Computed values

Q: What does DD-r2SCANH give for cubic ZnMg3O4 [No. 215] (at 4 GPa)?
A: The theoretical minimum direct band gap is 6.138 eV.

Q: What does HSE06 give for monoclinic Be2KCsBr6 [No. 8]?
A: The theoretical minimum direct band gap is 5.752 eV.

Task: estimate the HSE06 result for MgCdZn2S4 [P-42m] (-1% biaxial strain in the (001) plane).
Answer: theoretical minimum direct band gap 3.150 eV, total energy per atom referenced to zero strain 0.993 meV/atom and average of the two in-plane principal stresses (tension taken as positive) -0.733 GPa

Q: What does r2SCAN+D3(BJ) give for trigonal AcF2I [No. 164]?
A: The theoretical minimum direct band gap is 4.906 eV.

Task: estimate the evGW0@r2SCAN result for monoclinic Bi2Ag2S3Se [No. 5].
Answer: theoretical minimum direct band gap 1.144 eV

Task: estimate the HSEsol+SOC result for monoclinic Ag2SiSe3 [No. 14].
Answer: theoretical minimum direct band gap 1.673 eV

Q: What does PBEsol give for BeZn3O4 [I-42m] (at 2.5 GPa)?
A: The theoretical minimum direct band gap is 1.609 eV.

Q: What does vdW-DF2 give for monoclinic Cd6Se4TeS [No. 8] (remark: doubtful: the gap is so narrow that the bands may be crossed or inverted)?
A: The theoretical minimum direct band gap is 0.107 eV.

Task: estimate the sX-LDA result for Li2PdH6 [Fm-3m].
Answer: theoretical minimum direct band gap 4.069 eV

Task: estimate the DD-r2SCANH+SOC result for tetragonal digallium pentatelluride (Ga2Te5) [No. 87] (-1.2% uniaxial strain along [001]).
Answer: theoretical minimum direct band gap 1.652 eV
Experimentally, Ga2Te5 (I4/m) has a smallest direct gap of 1.36 eV (film, optical absorption corrected for scattering).

Task: estimate the LAK result for hexagonal lithium peroxide (LiO) [No. 189] (at 9 GPa).
Answer: theoretical minimum direct band gap 3.726 eV
Measurements on LiO (P63/mmc) at ambient pressure find an optical gap of 3.0 eV (powder, 295 K, UV/Vis diffuse reflectance).

Q: What does r2SCAN+rVV10 give for tetragonal Pb2SeTe [No. 129] (+0.8% biaxial strain in the (001) plane)?
A: The theoretical minimum direct band gap is 0.678 eV.
Experiment gives unstrained PbSe0.5Te0.5 (alloy, Fm-3m) a band gap of 0.3 eV (300 K, optical gap).

Q: What does HSE12+SOC give for hexagonal Ag2Sr2PAs [No. 187]?
A: The theoretical minimum direct band gap is 0.771 eV.

Q: What does mTASK give for rhombohedral RhRbCs2F6 [No. 148] (+1.5% shear strain between [11-20] and [0001])?
A: The theoretical minimum direct band gap is 3.307 eV.

Task: estimate the HSE06 result for trigonal Al3GaAs2Sb2 [No. 156] (+3.38% shear strain between [0001] and [11-20]).
Answer: theoretical minimum direct band gap 0.403 eV, total energy per atom referenced to zero strain 2.848 meV/atom and shear component of the stress tensor 1.035 GPa

Q: What does v2-sregTM give for MgGeN2 [I-42d] (at 6 GPa)?
A: The theoretical minimum direct band gap is 3.091 eV.
In experiments on MgGeN2 (Pna21), the band gap is 4.28 eV (film, optical transmittance).

Q: What does HSE06 give for SrCd2Br5Cl [Cm]?
A: The theoretical minimum direct band gap is 4.355 eV.

Task: estimate the r2SCAN result for BaSb [P-6m2].
Answer: theoretical minimum direct band gap 1.057 eV

Q: What does HISS give for In2SnF4 [I4/mmm]?
A: The theoretical minimum direct band gap is 2.966 eV.

Task: estimate the HSE06 result for wurtzite cadmium telluride [No. 186] (-1% uniaxial strain along [0001]).
Answer: theoretical minimum direct band gap 1.583 eV, total energy per atom referenced to zero strain 0.602 meV/atom and stress along the uniaxial loading direction (positive for tension) -0.545 GPa
As measured, CdTe (wurtzite, P63mc) has a band gap of 1.53 eV (nanostructure, micro-photoluminescence).

Task: estimate the HSE06 result for tetragonal Ba2SeH2 [No. 139] (+1% biaxial strain in the (100) plane, other dimensions held).
Answer: theoretical minimum direct band gap 2.905 eV, total energy per atom referenced to zero strain 1.366 meV/atom and average of the two in-plane principal stresses (tension taken as positive) 0.877 GPa

Q: What does HSE06 give for LaYCu2S4 [P-3m1] (+1.5% biaxial strain in the (11-20) plane)?
A: The theoretical minimum direct band gap is 3.253 eV.

Task: estimate the HSE06 result for tetragonal AlGa2P2As [No. 119] (at 4 GPa).
Answer: theoretical minimum direct band gap 2.347 eV

Task: estimate the HSE06+D3(BJ) result for CN6O [Pnma].
Answer: theoretical minimum direct band gap 5.198 eV